Simulation summary

Calculations on B2 IrAl (Pm$\bar{3}$m) with PET-OMATPES (a learned potential that was trained on r²SCAN), at its own relaxed structure and not DFT's yield an enthalpy of formation of -1.06 eV atom⁻¹. In the lab, it shows a formation enthalpy of -185 kJ/mol (give or take 0.018, by direct synthesis calorimetry). With DFT (PBE), we obtain for full-Heusler Ni$_2$TiIn an enthalpy of formation of -0.35 eV atom⁻¹. When it is measured, the formation enthalpy is -114 kJ/mol (298 K, direct reaction calorimetry).